Simulation summary

Calculations on Pb replacing In in tetragonal In2PAs [P-4m2, No. 115] (25% Pb) with DFT-PBEsol yield a length of lattice vector a of 4.316 Å, a lattice parameter c of 6.068 Å, an average distance from the dopant site to its 4 nearest neighbors of 2.754 Å and a relative change in mean atomic volume of 5.770 %.

Calculations on monoclinic NiSbSe4 [P2/m, No. 10] with DFT-PBEsol yield a length of lattice vector a of 5.132 Å, a unit-cell edge length b of 3.725 Å and a lattice parameter c of 6.517 Å.

Calculations on triclinic CdPb5Te6 [P-1, No. 2] with DFT-PBE yield a length of lattice vector a of 4.596 Å, a unit-cell edge length b of 7.955 Å and a lattice parameter c of 12.14 Å.

With DFT (LDA), we obtain for trigonal Sn2GeSi [P3m1, No. 156] a length of lattice vector a of 4.214 Å and a lattice parameter c of 14.03 Å.

With DFT-PBE, we obtain for As substituting for Si (next to 4 Si) in SnSi2 [I-4m2] (5% As) a length of lattice vector a of 4.167 Å, a lattice parameter c of 17.55 Å, an average distance from the dopant site to its 4 nearest neighbors of 2.535 Å and a relative change in mean atomic volume of 0.890 %.

With DFT-PBE, we obtain for tetragonal GaAlP2 [P-4m2, No. 115] a length of lattice vector a of 3.897 Å and a lattice parameter c of 5.502 Å.

With DFT-PBEsol, we obtain for monoclinic AlAsN2O [Cc, No. 9] a length of lattice vector a of 9.365 Å, a unit-cell edge length b of 5.799 Å, a lattice parameter c of 5.062 Å, a volumetric mass density of 3.527 g/cm3, a mean nearest-neighbour distance of 1.739 Å and a conventional unit cell angle β of 91.43 deg.

With DFT-r2SCAN, we obtain for Ge4Si3C [R3m] a length of lattice vector a of 3.759 Å and a lattice parameter c of 37.16 Å.

With DFT-PBE, we obtain for monoclinic Ga4PAs3 [Cm, No. 8] a length of lattice vector a of 13.33 Å, a unit-cell edge length b of 4.023 Å, a lattice parameter c of 6.960 Å, a volumetric mass density of 4.831 g/cm3, a mean nearest-neighbour distance of 2.437 Å and a conventional unit cell angle β of 100.1 deg.

Calculations on P substituting for C in MgC2 [I4/mmm] (1 in 16) with DFT-PBE yield a length of lattice vector a of 3.578 Å, a lattice parameter c of 5.778 Å, an average distance from the dopant site to its nearest neighbor of 1.606 Å and a relative change in mean atomic volume of -1.082 %.

With DFT-r2SCAN, we obtain for ZnSnO3 [R32] a length of lattice vector a of 5.274 Å and a lattice parameter c of 14.24 Å.

Calculations on Si replacing Sb in rhombohedral BiPt2Y2Sb [R3m, No. 160] (1 in 4) with DFT-PBE yield a length of lattice vector a of 4.697 Å, a lattice parameter c of 23.15 Å, an average distance from the dopant site to its 4 nearest neighbors of 2.739 Å and a relative change in mean atomic volume of -1.079 %.

With DFT-PBEsol, we obtain for Mg3FeSi2O8 [Pmc21] a length of lattice vector a of 6.025 Å, a unit-cell edge length b of 4.759 Å, a lattice parameter c of 10.22 Å, a volumetric mass density of 3.545 g/cm3, a mean nearest-neighbour distance of 1.762 Å and an average nearest-neighbor distance around Fe (CN = 6) of 2.159 Å.

Calculations on triclinic Al2Ga4InSb7 [P1, No. 1] with DFT-PBE yield a length of lattice vector a of 4.440 Å, a unit-cell edge length b of 7.679 Å and a lattice parameter c of 13.31 Å.

With DFT-PBEsol, we obtain for Si replacing B (site 3 of 5) in trigonal B5AlSb6 [P3m1, No. 156] (1 in 20) a length of lattice vector a of 3.782 Å, a lattice parameter c of 19.10 Å, an average distance from the dopant site to its 4 nearest neighbors of 2.515 Å and a relative change in mean atomic volume of 1.856 %.

Calculations on Cu replacing Mn in monoclinic H2MnO2 [C2/m, No. 12] (1 in 6) with rev-vdW-DF2 yield a length of lattice vector a of 5.674 Å, a unit-cell edge length b of 3.308 Å, a lattice parameter c of 4.610 Å, an average distance from the dopant site to its 6 nearest neighbors of 2.202 Å and a relative change in mean atomic volume of -1.475 %.

With DFT-PBEsol, we obtain for tetragonal PdK2Cl4 [P4/mmm, No. 123] a length of lattice vector a of 6.985 Å, a lattice parameter c of 4.093 Å, a volumetric mass density of 2.714 g/cm3, a mean nearest-neighbour distance of 2.555 Å and an average nearest-neighbor distance around K (CN = 8) of 3.212 Å. Experiment gives it a = 7.04, c = 4.1 Å (tetragonal) and a density of 2.67 g/cm³ (298 K).

Calculations on Ga replacing Al (site 4 of 5) in trigonal Al10MoW [P312, No. 149] (1 in 30) with DFT-PBE yield a length of lattice vector a of 4.916 Å, a lattice parameter c of 8.881 Å, an average distance from the dopant site to its 12 nearest neighbors of 2.808 Å and a relative change in mean atomic volume of 0.139 %.

With DFT-PBE, we obtain for Ru2PSb [Pmn21] a length of lattice vector a of 3.141 Å, a unit-cell edge length b of 6.466 Å and a lattice parameter c of 6.268 Å.

With DFT-PBE, we obtain for monoclinic MgI2O6 [P21, No. 4] a length of lattice vector a of 5.545 Å, a unit-cell edge length b of 5.423 Å, a lattice parameter c of 9.427 Å and a conventional unit cell angle β of 90.34 deg. In experiments on it, a = 10.947, b = 5.135, c = 10.967 Å (powder X-ray diffraction, on the paper's own axes).

With DFT-PBEsol, we obtain for tetragonal TiNbSr2O6 [P4/mmm, No. 123] a length of lattice vector a of 3.962 Å, a lattice parameter c of 7.923 Å, a volumetric mass density of 5.502 g/cm3, a mean nearest-neighbour distance of 2.123 Å and an average nearest-neighbor distance around Ti (CN = 6) of 1.976 Å.

With DFT-PBEsol, we obtain for Si replacing B in calcite-type ScBO3 (1 in 8) a length of lattice vector a of 4.812 Å, a lattice parameter c of 15.07 Å, an average distance from the dopant site to its 3 nearest neighbors of 1.650 Å and a relative change in mean atomic volume of 0.995 %.

With DFT-PBE, we obtain for tetragonal NiFe2Ru [P4/mmm, No. 123] a length of lattice vector a of 2.978 Å, a lattice parameter c of 5.577 Å, a volumetric mass density of 9.112 g/cm3, a mean nearest-neighbour distance of 2.508 Å and a separation of the closest pair of atoms of 2.491 Å.

With DFT-PBE, we obtain for S substituting for Br in AuBr [Fddd] (under +2% of biaxial strain in the (110) plane, 6.25% S) a length of lattice vector a of 9.254 Å, a unit-cell edge length b of 10.14 Å, a lattice parameter c of 10.92 Å, an average distance from the dopant site to its 2 nearest neighbors of 2.240 Å and a relative change in mean atomic volume of -1.179 %.

With DFT-r2SCAN, we obtain for Br replacing S (site 2 of 3) in rhombohedral Ca4SrS5 [R-3m, No. 166] (1 in 15) a length of lattice vector a of 4.088 Å, a lattice parameter c of 50.12 Å, an average distance from the dopant site to its 6 nearest neighbors of 3.031 Å and a relative change in mean atomic volume of 0.537 %.

With DFT-PBE, we obtain for Cu replacing Fe (8-fold site) in tetragonal NiCo2Fe3 [P4/mmm, No. 123] (under -3% of biaxial strain in the (001) plane, 8.33% Cu) a length of lattice vector a of 2.780 Å, a lattice parameter c of 8.886 Å, an average distance from the dopant site to its 8 nearest neighbors of 2.484 Å and a relative change in mean atomic volume of -0.563 %.

Calculations on Si replacing In (site 2 of 3) in monoclinic InScN2 [P2/m, No. 10] (25% Si) with DFT-PBEsol yield a length of lattice vector a of 5.473 Å, a unit-cell edge length b of 3.243 Å, a lattice parameter c of 10.52 Å, an average distance from the dopant site to its 6 nearest neighbors of 2.164 Å and a relative change in mean atomic volume of -2.752 %.

With DFT-PBEsol, we obtain for Fe replacing Ni (6-fold site) in hexagonal Ni5Y [P6/mmm, No. 191] (3.33% Fe) a length of lattice vector a of 4.816 Å, a lattice parameter c of 3.900 Å, an average distance from the dopant site to its 6 nearest neighbors of 2.395 Å and a relative change in mean atomic volume of 0.368 %.

With DFT-PBEsol, we obtain for S replacing Cl in beta-CsCl (1 in 16) a length of lattice vector a of 6.893 Å, an average distance from the dopant site to its 6 nearest neighbors of 3.474 Å and a relative change in mean atomic volume of 0.205 %.

With DFT-PBEsol, we obtain for alpha-Ga2O3 [R-3c] a length of lattice vector a of 5.006 Å, a lattice parameter c of 13.46 Å, a volumetric mass density of 6.396 g/cm3, a mean nearest-neighbour distance of 1.933 Å and a separation of the closest pair of atoms of 1.933 Å. Measurements on it find a = 4.979, c = 13.429 Å (α (corundum type), 297 K, X-ray diffraction) and a density of 6.44 g/cm³ (α, X-ray density).

Calculations on S replacing N (next to 3 Hf and 3 Zr) in rhombohedral Zr2Hf2CN3 [R3m, No. 160] (1 in 12) with DFT-PBE yield a length of lattice vector a of 3.281 Å, a lattice parameter c of 32.16 Å, an average distance from the dopant site to its 6 nearest neighbors of 2.476 Å and a relative change in mean atomic volume of 2.847 %.

Calculations on tetragonal CuZrSi2 [P4/nmm, No. 129] with DFT-r2SCAN yield a length of lattice vector a of 3.690 Å and a lattice parameter c of 9.089 Å.